Simulation summary

ScNb4Fe5 (P4/mmm, No. 123) | TPSS | density of states within about 0.2 eV of the Fermi level: 0.762 states/eV per atom | spin polarisation near the Fermi level: 63.27 % | largest spin moment on one atom: 1.425 μB
VIn4 (Im-3m, No. 229) | SCAN | density of states within about 0.2 eV of the Fermi level: 0.395 states/eV per atom | spin polarisation near the Fermi level: -65.67 % | largest spin moment on one atom: 0.883 μB
Cu3GaTe4 (I-42m), on the lattice of Ag3GaTe4 | vdW-DF-cx | density of states within about 0.2 eV of the Fermi level: 0.768 states/eV per atom
MgPtNiIn (F-43m, No. 216), uniaxial strain ∥ [111]: +2% | DFT (r2SCAN) | density of states within about 0.2 eV of the Fermi level: 0.505 states/eV per atom | mean Fermi velocity: 6.763 10⁵ m/s | energy relative to the unstrained cell: 3.138 meV/atom | uniaxial stress, positive in tension: 3.265 GPa
Zr2SiC (P6_3/mmc, No. 194) | hybrid DFT (HSE06) | density of states within about 0.2 eV of the Fermi level: 0.274 states/eV per atom
Hf2InP (P63/mmc), +1.5% biaxial strain in the (0001) plane | DFT-PBEsol | density of states within about 0.2 eV of the Fermi level: 0.306 states/eV per atom | energy relative to the unstrained cell: 4.212 meV/atom | mean in-plane stress, positive in tension: 2.321 GPa
MnRu2Sb (Fm-3m) | r2SCAN-L | density of states within about 0.2 eV of the Fermi level: 0.675 states/eV per atom | mean Fermi velocity: 2.838 10⁵ m/s | spin polarisation near the Fermi level: 92.08 % | largest spin moment on one atom: 3.619 μB [observed: ordered moment = 4.4 μB (for Mn, neutron diffraction)]
CdTeSe2 (C2/m, No. 12) | r2SCAN+D3(BJ) | density of states within about 0.2 eV of the Fermi level: 0.102 states/eV per atom | shear modulus (Hill average): 22.53 GPa | Young's modulus (Hill average): 59.39 GPa | Poisson's ratio (Hill average): 0.318 | longitudinal speed of sound in a polycrystal: 3.642 km/s | transverse speed of sound in a polycrystal: 1.881 km/s